First-principles data

Calculations on double perovskite Ba$_{2}$NiWO$_{6}$ with LDA yield a local spin moment on Ni of 1.48 μB. When Ba2NiWO6 (Fm-3m) is measured, the ordered moment is 2.3 μB (perovskite, for Ni, neutron diffraction).

Calculations on full-Heusler Rh$_{2}$MnGe with SCAN yield a mean atomic volume of 13.6 Å³/atom.

With BEEF-vdW, we obtain for LiH [#225] (remark: without LO-TO splitting) a highest Γ-point phonon frequency of 550 cm^-1. In the lab, it shows a highest zone-centre phonon of 590.4 cm⁻¹ (zone-centre TO phonon).

With HSE, we obtain for Eu$_{2}$O$_{2}$(SO$_{4}$) [#15] a magnetic moment of 1.33 Bohr magnetons per atom.